First-principles data

Calculations on Ba₃PCl₃ in Pm3̄m with PBEsol (remark: doubtful) yield a mean electronic dielectric constant ε∞ of 5.171 and an orientationally averaged refractive index in the long-wavelength limit of 2.274.

With HLE16, we obtain for Pb₂SrHf₂O₇ in I4/mmm a mean electronic dielectric constant ε∞ of 4.863, an orientationally averaged refractive index in the long-wavelength limit of 2.205 and a Δn (ne − no) of 0.018.

With r2SCAN, we obtain for RbCsAuBi in Ama2 (remark: doubtful) a mean electronic dielectric constant ε∞ of 7.205 and an orientationally averaged refractive index in the long-wavelength limit of 2.684.

Calculations on KAgGa₂S₄ in I4̄2m with r2SCAN+D3(BJ) yield a mean electronic dielectric constant ε∞ of 5.127 and an orientationally averaged refractive index in the long-wavelength limit of 2.264.

Calculations on Na₃LiZr₂Se₆ in C2/m with PBEsol yield a mean electronic dielectric constant ε∞ of 8.026 and an orientationally averaged refractive index in the long-wavelength limit of 2.833.

In the lab, MgSiP2 (I-42d) shows an electronic permittivity of 7.423 (single crystal, in the basal plane, ellipsometry). With LDA, we obtain for chalcopyrite MgSiP2 in I-42d (remark: doubtful) a mean electronic dielectric constant ε∞ of 8.887 and an orientationally averaged refractive index in the long-wavelength limit of 2.981.

With r2SCAN, we obtain for Na₂AgAsO₄ in I4̄ a mean electronic dielectric constant ε∞ of 3.063, an orientationally averaged refractive index in the long-wavelength limit of 1.750 and a Δn (ne − no) of -0.040.

Experiment gives Bi2O3 (P21/c) a refractive index of 2.45 (at 589 nm). Calculations on epsilon-Bi₂O₃ with r2SCAN+D3(BJ) yield a mean electronic dielectric constant ε∞ of 5.132 and an orientationally averaged refractive index in the long-wavelength limit of 2.265.

Calculations on Li2YScSe3S in Pm with r2SCAN yield a mean electronic dielectric constant ε∞ of 6.345 and an orientationally averaged refractive index in the long-wavelength limit of 2.519.

With r2SCAN, we obtain for SrCaMgPSb in Cmc21 a mean electronic dielectric constant ε∞ of 7.885 and an orientationally averaged refractive index in the long-wavelength limit of 2.808.

Calculations on Sr₂HfZrO₆ in I4/m with r2SCAN+D3(BJ)-ATM yield a mean electronic dielectric constant ε∞ of 4.167, an orientationally averaged refractive index in the long-wavelength limit of 2.041 and a Δn (ne − no) of 0.027.

Calculations on NaAgLiRhH₆ in P3m1 with r2SCAN+D3(BJ)-ATM yield a mean electronic dielectric constant ε∞ of 3.814, an orientationally averaged refractive index in the long-wavelength limit of 1.953 and a Δn (ne − no) of -0.291.